According to r2SCAN meta-GGA, a sheet of ScGe2SbSe5 (space group P3m1) (1 layer) (remark: doubtful) has an EA of 4.08 eV.

At the MACE-MPA-0 (machine-learned potential) level, a neutral Mg vacancy in ordered Mg0.5Cd0.5Sn0.5Si0.5O3 (space group R3, no. 146) (70-atom cell, from the pure elements) shows a formation energy E_f of 6.15 eV.

At the r2SCAN meta-GGA level, CaSn3Se3S (space group Pm-3m, no. 221) shows a bulk modulus K of 54 GPa.

At the MACE-MPA-0+D3(BJ) (machine-learned potential) level, alpha-HAlO2 shows a volume per atom of 7.4 Å³/atom. When it is measured, the volume is 7.38 Å³/atom (diffraction).

At the DFT (PBEsol) level, a (001) film of MgO (about 8 Å thick, with Ni for the outermost Mg) shows an electron work function of 4.66 eV.

According to DFT (PBE), the (100) surface of TaNi3 (space group Pmmn) (4.2 Å film) has an avg. NN distance r_NN of 2.455 Å, a geometric slab thickness excluding atomic radii of 2.230 Å and a separation of the closest pair of atoms of 2.452 Å.

At the DFT (PBE) level, ScTiN2 (space group Pmmn, no. 59) shows a formation energy per atom of -1.82 eV/atom.

At the rev-vdW-DF2 level, the chalcopyrite LiInTe2(110) surface (space group I-42d, no. 122) (9.2 Å film) (remark: doubtful: it includes the strain energy of another functional's geometry) shows a surface energy σ of 0.39 J m-2.

According to PBE+D3, the (0001) facet of akimotoite (MgSiO3) (space group R-3, no. 148) (9.2 Å film) has an EA of 1.10 eV.

According to DFT (PBE), W2FeB2 (space group Immm, no. 71) has a cell parameter a of 3.171 Å, a unit cell dimension b of 4.586 Å, a c-axis length of 7.136 Å, a theoretical density of 14.24 g/cm³, an avg. NN distance r_NN of 2.108 Å and a mean interatomic distance between iron and its 4 nearest neighbouring atoms of 2.084 Å.

At the DFT-LDA level, Ga substituting for Ge (site 2 of 2) in a sheet of GeAsSe (1 in 8) (remark: doubtful: the moment doesn't fit the electron count, so bands are partly filled on this k-mesh) shows a net spin magnetic moment per cell of 0.848 μ_B and a largest atomic spin magnetic moment of 0.045 μ_B.

At the TPSS level, NbZrCN (space group P4/mmm, no. 123) shows a density of states within about 0.4 eV of the Fermi energy of 0.359 states/eV per atom.

According to optB86b-vdW, the Y2O3(0001) surface (space group R-3c, no. 167) (7.6 Å film) has an ionization potential of 4.16 eV.

At the r2SCAN meta-GGA level, a neutral C vacancy in Si4Ge3C (space group P-43m, no. 215) (32-atom cell) shows a density of states within about 0.4 eV of the Fermi energy of 0.194 states/eV per atom.

According to DFT (PBE), a nanosheet of GaS has a calculated largest eigenvalue gap in the neighborhood of the Fermi level of 2.551 eV and a calculated electronic gap between occupied and empty levels of 2.551 eV.

According to MEAM (force field), C3Si5 (space group R3m, no. 160) (remark: doubtful: it relaxed to a cell whose proportions differ from the given one's by over 8%) has a volume per atom of 12.6 Å³/atom.

According to DFT (PBE), a nanosheet of WSeTe (space group P-3m1, no. 164) (2 layers) has a calculated E_g of 1.08 eV.

At the r2SCAN meta-GGA level, a neutral O vacancy in K2CaC2O6 (space group C2/m, no. 12) (33-atom cell, from the pure elements) shows a formation energy E_f of 4.97 eV.

At the MACE-MPA-0 (machine-learned potential) level, NbNiAl2 (space group I-4m2, no. 119) shows a c44 of 48.21 GPa.

At the DFT (PBEsol) level, the ordered Sn0.5Si0.5O2(110) surface (space group I4_1/amd, no. 141) (9.3 Å film) shows an EA of 6.22 eV.

At the DFT-LDA level, TaW3S4Se4 (space group P3m1, no. 156) shows a density of states within about 0.4 eV of the Fermi energy of 0.191 states/eV per atom.

At the PBE+D3(BJ) level, a neutral Te-on-Mo antisite in ordered W0.5Mo0.5Se1.5Te0.5 (space group P3m1, no. 156) (24-atom cell) shows a mean outward relaxation of the nearest neighbours around the defect of 0.141 Å and a maximum atomic displacement in the host lattice of 0.178 Å.

At the rigid-ion Morse (force field) level, the (010) surface of GeSiO4 (space group Cmmm) (6.1 Å film) shows a surface energy σ of 1.68 J m-2.

At the DFT (PBEsol) level, the ScZnInO4(11-20) surface (space group R3m, no. 160) (3.4 Å film) shows an EA of 3.56 eV.